Computed values

Q: What does r²SCAN50 give for NaFeI$_{4}$ [#82]?
A: The calculated bandgap energy is 5.5 eV.

Q: What does r2SCAN give for Sn$_{6}$Si$_{3}$Ge [#160] (under 1.5 GPa)?
A: The lowest zone-center optical phonon frequency (negative if imaginary) is 31.17 cm^-1.

Q: What does PET-MAD-S 1.6 (machine-learned potential) give for Ta$_{5}$Zn [#189] (remark: without LO-TO splitting)?
A: The top zone-centre optical mode is 170 cm^-1.

Task: estimate the r²SCAN+rVV10 result for InAlO$_{2}$ [#8].
Answer: mean atomic volume 16 Å^3/atom

Q: What does r2SCAN give for Sc$_{3}$InN$_{4}$ [#12]?
A: The average In-site bond length (6 nearest neighbors) is 2.323 Å.

Task: estimate the HSE12s+SOC result for LaCd$_{3}$Al$_{2}$ [#191].
Answer: near-Fermi-level density of states (DOS, window half-width ≈ 0.2 eV) 0.518 states/eV per atom

When unstrained TiO2 (rutile, P42/mnm) is measured, the highest zone-centre phonon is 826 cm⁻¹ (Raman).
Q: What does PBEsol give for TiO$_{2}$ [#33] (+2% axial strain along [010] at fixed cross-section) (remark: without LO-TO splitting)?
A: The top zone-centre optical mode is 966 cm^-1.

Task: estimate the WC result for IrBiP [#14] (remark: doubtful: the gap is so narrow that the bands may be crossed or inverted).
Answer: calculated bandgap energy 0.1 eV

Q: What does r²SCANh give for Mg$_{3}$Zn$_{2}$O$_{5}$ [#12]?
A: The calculated bandgap energy is 4.3 eV.

Q: What does PET-OMAD-S (machine-learned potential) give for Tl$_{4}$As$_{3}$Bi [#38]?
A: The Hill shear modulus is 13.67 GPa, the Young's modulus E in the Hill approximation is 36.74 GPa, the Poisson's ratio (Hill) is 0.344, the isotropic aggregate V$_{P}$ is 2.687 km s⁻¹, the shear sound speed (polycrystalline) is 1.311 km s⁻¹ and the Debye temperature derived from elastic moduli is 137.2 K.

Q: What does PET-MAD-S 1.6 (machine-learned potential) give for Y$_{3}$CdAl$_{3}$Ge$_{2}$ [#189]?
A: The mean atomic volume is 21 Å^3/atom.

Task: estimate the HISS result for TiNbGa$_{2}$As$_{2}$ [#99] (remark: without LO-TO splitting).
Answer: top zone-centre optical mode 280 cm^-1